Simulation summary

According to LDA, AlB$_{5}$N$_{6}$ (space group Cm, No. 8) has a theoretical band gap of 4.4 eV. At the HSEsol level, Hg$_{2}$AsCl (space group P3m1, No. 156) (using the Cd$_{2}$AsCl cell parameters) shows a theoretical band gap of 0.0 eV. At the PBE level, Al$_{3}$In$_{2}$Sc$_{3}$N$_{8}$ (space group Cm, No. 8) shows a theoretical band gap of 1.9 eV. According to r2SCAN, Sn$_{2}$GaCuO$_{6}$ (space group Pmm2, No. 25) (using the CuInSn$_{2}$O$_{6}$ cell parameters) has a theoretical band gap of 0.0 eV. According to GW (G0W0 from PBE), HfSnO$_{4}$ (space group Cmmm, No. 65) has a theoretical band gap of 4.0 eV. According to PBE, indium(II) telluride (InTe) (space group Fm$\bar{3}$m, No. 225) has a theoretical band gap of 0.0 eV. Experiment gives InTe (tetragonal TlSe-type, I4/mcm) a band gap of 0.4 eV (77 K, scanning tunnelling spectroscopy). At the PBE level, RuCo$_{2}$PdGe$_{2}$ (space group P$\bar{6}$m2, No. 187) (under 20 GPa pressure) shows a theoretical band gap of 0.0 eV. According to HSE06@PBE, Ca$_{4}$PSbO (space group I4mm, No. 107) has a theoretical band gap of 2.0 eV. At the HSE06 level, 4H-Ge (space group P63/mmc) (+2% biaxial strain in the (0001) plane) (remark: doubtful: the step to a band edge, which was taken from another method's bands, may not hold here) shows a theoretical band gap of 0.0 eV. According to r2SCAN, Al$_{2}$LuBO$_{6}$ (space group R32, No. 155) has a theoretical band gap of 4.0 eV. According to HSE06, a 2D sheet of tin(II) sulfide (SnS) (using the SnSe cell parameters) has a theoretical band gap of 2.0 eV. According to HSE06@PBE, KNbO3 (space group Pm-3m) has a theoretical band gap of 3.4 eV. According to optB88-vdW, Ta2NbMoSe8 (space group Imm2) has a theoretical band gap of 0.0 eV. According to GW (G0W0 from PBE), YScLi$_{2}$S$_{4}$ (space group C2/m, No. 12) has a theoretical band gap of 3.2 eV. At the HSE06@PBE level, Ge3SiO8 (space group C2/m) (+1% uniaxial strain along [001]) shows a theoretical band gap of 4.3 eV. According to PBE+D3, cubic CsPbF3 (space group Pm-3m) has a theoretical band gap of 2.9 eV. At the r2SCAN level, Zr$_{3}$HfO$_{8}$ (space group Amm2, No. 38) (-3% (001) biaxial strain) shows a theoretical band gap of 4.9 eV. At the PBE0@PBE level, tetralithium orthosilicate (Li$_{4}$SiO$_{4}$) (space group Cmcm, No. 63) (using the Li$_{4}$GeO$_{4}$ cell parameters) shows a theoretical band gap of 7.6 eV. According to PBE0@PBE, YAlO3 (space group R-3c) has a theoretical band gap of 7.8 eV. According to GW (G0W0 from PBE), GaP (space group R-3m) (+0.75% biaxial strain in the (0001) plane) has a theoretical band gap of 1.4 eV. Measurements on unstrained GaP (F-43m) find a band gap of 2.26 eV (approximate). According to HSE06@PBE, a 2D sheet of SbNbC$_{2}$ (uniaxial strain of +2.4% in the sheet plane, transverse to the shortest primitive vector) has a theoretical band gap of 1.3 eV. At the HSE06@PBE level, aluminium arsenide (AlAs) ([110]–[001] shear strain: +4.5%) shows a theoretical band gap of 1.8 eV. Experimentally, unstrained AlAs (zincblende, F-43m) has a band gap of 2.15 eV (300 K, indirect). According to HSE06+D3(BJ), BiSbSeTe$_{2}$ (space group P2$_{1}$/m, No. 11) (+0.8% (010) biaxial strain) has a theoretical band gap of 0.4 eV. According to PBEsol, Ti$_{2}$Sc$_{2}$O$_{7}$ (space group Fd$\bar{3}$m, No. 227) has a theoretical band gap of 2.3 eV. At the GW (G0W0 from PBE) level, yttrium oxytelluride (Y$_{2}$O$_{2}$Te) (space group I4/mmm, No. 139) shows a theoretical band gap of 2.1 eV. At the PBE0@PBE level, PbSiP$_{2}$ (space group P3m1, No. 156) shows a theoretical band gap of 1.3 eV. At the HSE06@PBE level, paraelectric LN (under biaxial strain of +1% in the (0001) plane, other dimensions fixed) shows a theoretical band gap of 4.4 eV. Measurements on unstrained LiNbO3 (trigonal, R3c) find a band gap of 4.2 eV (single crystal). At the PBEsol level, Sr$_{3}$NAs (space group Pnma, No. 62) (using the Ca$_{3}$NAs cell parameters) shows a theoretical band gap of 0.2 eV. According to r2SCAN, Al$_{4}$B$_{3}$P$_{7}$ (space group Cm, No. 8) has a theoretical band gap of 1.1 eV. According to LAK, titanium mononitride (TiN) (using the ScN cell parameters) has a theoretical band gap of 0.0 eV. In the lab, unstrained TiN (rock-salt (B1), Fm-3m) shows a band gap of 0 eV (a metal, no gap). At the mBJ level, ZrTiO4 (space group Cmmm) shows a theoretical band gap of 2.9 eV. In the lab, ZrTiO4 (alloy, Pbcn) shows a band gap of 3.65 eV (diffuse reflectance at room temperature). According to r2SCAN, MoNbS$_{3}$ (space group P2$_{1}$/m, No. 11) has a theoretical band gap of 0.0 eV.